Computed values

| Formula | Symmetry | System | Method | Remark | Result | measured |
|---|---|---|---|---|---|---|
| ScNiC2 | P4/nmm | - | vdW-DF3-opt1 | - | density of electronic states g(E) within roughly 0.2 eV on either side of the Fermi level 0.421 states/eV per atom | - |
| Be₃CdZn₃S₇ | R3m | - | GGA-PBEsol | - | heat of formation -0.8 eV atom⁻¹ | - |
| BaZn₂As₂ | P-3m1 | +2% biaxial strain in the (0001) plane | TPSSh | - | photon energy at which the absorption coefficient reaches 10 μm⁻¹ 1.938 eV; reflectivity at 589 nm 39.54 %; refractive index at 589 nm 4.256; imaginary part of the refractive index at 589 nm 0.729; refractive index at 193 nm 1.406; imaginary part of the refractive index at 193 nm 2.377 | - |
| Li2CaPbCl6 | R3 | - | GGA-PBEsol | - | calculated energy gap 4.0 eV | - |
| GeBiSe₃ | R-3 | - | PBEsol+D3 | - | me* 0.12 mₑ | - |
| CoPt | P-3m1 | +1% biaxial strain in the (0001) plane | GGA-PBEsol | - | density of electronic states g(E) within roughly 0.2 eV on either side of the Fermi level 0.741 states/eV per atom; Fermi-surface average of vF 4.692 10⁵ m/s; spin polarisation in the vicinity of the Fermi level -45.70 %; largest on-site spin moment 1.851 μ_B; orbital part of the moment on the most strongly magnetic element 0.083 μ_B; strain-induced change in total energy 4.085 meV/atom | unstrained CoPt (P4/mmm): ordered moment 1.7 μB (powder, for Co, neutron diffraction) |
| PbNbO₃ | Pm-3m | - | MN15-L | - | calculated energy gap 0.0 eV | - |
| HBr phase III | Cmc21 | -2.4% biaxial strain in the (001) plane | rev-vdW-DF2 | - | average volume per atom 21 Å3/atom | unstrained HBr (Cmc21): volume 23.36 Å³/atom (diffraction) |
| FeRhPdGa | F-43m | - | r²SCAN | - | calculated energy gap 0.0 eV | - |
| BaYZn₂Ga₂ | P-3m1 | - | SevenNet-l3i5 (machine-learned potential) | without LO-TO splitting | top zone-centre optical mode 166 1/cm | - |
| BiCrI₆ | C2 | - | r2SCAN+rVV10 | - | me* 1.44 mₑ | - |
| iron metagermanate | Cmcm | - | vdW-DF-cx | - | density of electronic states g(E) within roughly 0.2 eV on either side of the Fermi level 0.566 states/eV per atom; spin polarisation in the vicinity of the Fermi level -98.81 %; largest on-site spin moment 3.570 μ_B | - |
| TaMoAsSb | Imm2 | - | PET-OMAD-S (machine-learned potential) | - | bulk elastic modulus 165 GPa | - |
| Pb₂MgZnTe₄ | Pmmm | - | r²SCAN | - | D_calc 6.932 g/cm3; mean distance to the closest neighbouring atom 3.103 Å; unit-cell edge length a 4.416 Å; cell parameter along the b axis 6.218 Å; c 8.850 Å; mean Te-site bond distance (CN = 6) 3.120 Å | - |
| WCo₃Ni₄ | I4/mmm | - | PBEsol+DMFT | - | highest long-lived on-site d-electron moment in the paramagnetic (PM) phase 1.050 μ_B; largest instantaneous d-shell magnetic moment 1.680 μ_B; QP mass enhancement 2.471 | - |
| Si₅Ge₄Sn | Imm2 | - | HSE | - | calculated lowest direct band-gap energy E_dir 0.611 eV | - |
| Ti2InN | P63/mmc | +3% biaxial strain in the (0001) plane | r²SCAN | - | strain along the (0001) plane normal -2.309 % | - |
| Y₃CoC₄ | C2/m | - | HSE | - | average volume per atom 14 Å3/atom | - |
| Ba₂Pt₃AuSn₄ | P-4m2 | - | HSEsol+SOC | - | calculated energy gap 0.0 eV | - |
| Al₅As₂Sb₃ | R-3m | - | r²SCAN | - | average volume per atom 21 Å3/atom | - |
| Li₂InGaSe₂Te₂ | P1 | - | r²SCAN | - | energy relative to the C2 ordering 42.65 meV/atom | - |
| Heusler-type trimanganese silicide | - | -0.5% biaxial strain in the (001) plane | GGA-PBEsol | doubtful | density of electronic states g(E) within roughly 0.2 eV on either side of the Fermi level 0.999 states/eV per atom; Fermi-surface average of vF 1.793 10⁵ m/s; spin polarisation in the vicinity of the Fermi level 71.95 %; largest on-site spin moment 2.213 μ_B; magnetocrystalline anisotropy energy (positive for an easy axis) 0.002 meV/atom; E_MCA/V (easy axis positive) 0.031 MJ/m³ | unstrained Mn3Si (DO3, Fm-3m): ordered moment 0.19 μB (for Mn, A,C site) |
| AuRhS₂ | P2/c | - | HSE | - | me* 0.22 mₑ | - |
| Heusler Ni₂CuSn | - | - | r²SCAN | - | unit-cell edge length a 5.922 Å; D_calc 9.583 g/cm3; mean distance to the closest neighbouring atom 2.564 Å; minimum first-shell distance around Cu 2.564 Å; maximum first-shell bond length around copper 2.564 Å | a = 5.932 Å (diffraction) |